Computed values

Crystal & Space group & System & Functional & Remark & Result & expt. \\
\hline
Hf$_{3}$ZrSe$_{8}$ & Amm2, orthorhombic & -0.5% biaxial strain in the (001) plane & PBEsol & - & strain energy 0.764 meV per atom; average in-plane stress (tensile positive) -1.061 GPa & - \\
CuCrTe$_{2}$ & P$\bar{4}$m2, tetragonal & - & PBEsol & - & atomic volume 26.0 A^3/atom & - \\
cubic strontium titanium oxide & - & +2% biaxial strain in the (001) plane & PBEsol & - & calculated bandgap 1.71 eV & unstrained SrTiO3 (Pm-3m): band gap 3.2 eV (298 K) \\
K$_{2}$NaAlAs$_{2}$ & Ibam, orthorhombic & - & r2SCAN & - & atomic volume 27.1 A^3/atom & - \\
α-Ga2O3 & R-3c & -2% uniaxial strain along [0001] & GFN1-xTB (tight binding) & - & strain energy 2.427 meV per atom; σ$_{uniaxial}$ (tensile > 0) -3.753 GPa & - \\
WZrS$_{3}$Se & P3m1, trigonal & -1.2% biaxial strain in the (0001) plane & GFN1-xTB (tight binding) & doubtful: it relaxed to a cell whose proportions differ from the given one's by over 8% & atomic volume 19.0 A^3/atom & - \\
corundum-type indium sesquioxide & - & +2% biaxial strain in the (0001) plane, other dimensions held & PBE & - & strain energy 11.59 meV per atom; average in-plane stress (tensile positive) 7.061 GPa & - \\
Ba$_{3}$MnO$_{4}$F & C2/c, monoclinic & - & PBE+U & - & ΔE$_{f}$ -2.91 eV atom⁻¹ & - \\
dyscrasite (Ag$_{3}$Sb) & Pmm2, orthorhombic & -0.8% uniaxial strain along [100] & SevenNet-l3i5 (machine-learned potential) & doubtful: it relaxed to a cell whose proportions differ from the given one's by over 8% & atomic volume 20.3 A^3/atom & unstrained Ag3Sb (Pmm2): volume 18.69 Å³/atom (diffraction) \\
Sr$_{2}$HfTiO$_{6}$ & P4/mmm, tetragonal & at 10 GPa & PBE & - & average electron effective mass 0.63 m0 & - \\
In2GaTe3 & P-3m1 & - & PBEsol & - & atomic volume 27.4 A^3/atom & - \\
Sc$_{2}$Ge$_{2}$Te$_{5}$ & P$\bar{3}$m1, trigonal & -3.6% uniaxial strain along [0001], other dimensions held & rev-vdW-DF2 & - & average nearest-neighbor distance 2.896 Å; distance from tellurium to the closest atom in its first coordination shell 2.830 Å; d$_{max}$ from Te to its first coordination shell 3.034 Å & - \\
Li2BaTa2O7 & I4/mmm & - & vdW-DF-cx & - & average electron effective mass 0.42 m0 & - \\
HfS2 & P-3m1 & on the lattice of HfSe2 & HSE06 & - & calculated bandgap 2.13 eV & unstrained HfS2 (1T octahedral layered, P-3m1): band gap 1.96 eV \\
Na$_{2}$In$_{2}$GeS$_{6}$ & Cc, monoclinic & +2.25% uniaxial strain along [100], other dimensions held & HSE06@PBE & - & calculated bandgap 3.16 eV & unstrained Na2In2GeS6 (Cc): band gap 3.17 eV (powder, 298 K, UV-vis diffuse reflectance) \\
ZrMoCN & R3m, rhombohedral & - & MACE-MPA-0 (machine-learned potential) & - & incompressibility 227 GPa & - \\
Ge$_{3}$Sn$_{3}$N$_{8}$ & Cc, monoclinic & - & SevenNet-0 (machine-learned potential) & - & atomic volume 14.9 A^3/atom & - \\
elpasolite caesium silver indium chloride & - & - & PBEsol & doubtful & static dielectric constant ε$_{0}$ 9.9 & - \\
orthorhombic tridymite (SiO2) & C2221 & +1.2% uniaxial strain along [100] & non-SCC DFTB (tight binding) & - & strain energy 0.272 meV per atom; σ$_{uniaxial}$ (tensile > 0) 0.554 GPa & - \\
Sc$_{2}$InAlN$_{4}$ & P2/m, monoclinic & - & LDA & - & static dielectric constant ε$_{0}$ 47.8 & - \\
SrGaSi$_{2}$ & P4/mmm, tetragonal & at 0.5 GPa & PBE & doubtful & average Fermi velocity 6.294 10⁵ m/s & - \\
zinc-blende mercuric sulfide & - & - & PBEsol & - & atomic volume 25.5 A^3/atom & volume 25.05 Å³/atom (diffraction) \\
Cs2CuSbF6 & P4/mmm & at 2.5 GPa & PBE+D3(BJ) & - & atomic volume 18.2 A^3/atom & - \\
Al$_{4}$As$_{3}$Sb & Amm2, orthorhombic & - & PET-OMat-S (machine-learned potential) & - & incompressibility 61 GPa & - \\
lead difluoride & P2$_{1}$2$_{1}$2$_{1}$, orthorhombic & on the lattice of SnF2 & HSE06@PBE & - & calculated minimum direct energy gap 5.568 eV & unstrained PbF2 (CaF2 type, Fm-3m): band gap 5.0 eV (approximate) \\
IrCuAl & F$\bar{4}$3m, cubic & - & PBEsol & - & ΔE$_{f}$ 0.05 eV atom⁻¹ & - \\
magnesia & - & - & PBE+D3(BJ) & - & calculated minimum direct energy gap 5.128 eV & band gap 7.77 eV \\
BST 50/50 & Pmm2, orthorhombic & - & LDA & - & direction-averaged hole mass m$_{h}$ (harmonic mean) 1.180 m0 & - \\
Cd$_{4}$Hg$_{2}$SeS$_{5}$ & P3m1, trigonal & +1.5% biaxial strain in the (11-20) plane & Stillinger-Weber (force field) & - & strain energy 4.289 meV per atom; average in-plane stress (tensile positive) 1.782 GPa & - \\
CoNiSi4 & R-3m & -2.4% biaxial strain in the (11-20) plane & PET-OMAD-S (machine-learned potential) & - & strain energy 15.20 meV per atom; average in-plane stress (tensile positive) -8.146 GPa & - \\
GeSiO$_{4}$ & Cmmm, orthorhombic & +1.6% uniaxial strain along [100], other dimensions held & PBEsol & - & average electron effective mass 0.33 m0 & - \\
rock-salt zirconium mononitride & - & - & PBEsol & - & incompressibility 270 GPa & bulk modulus 249 GPa (cubic rocksalt) \\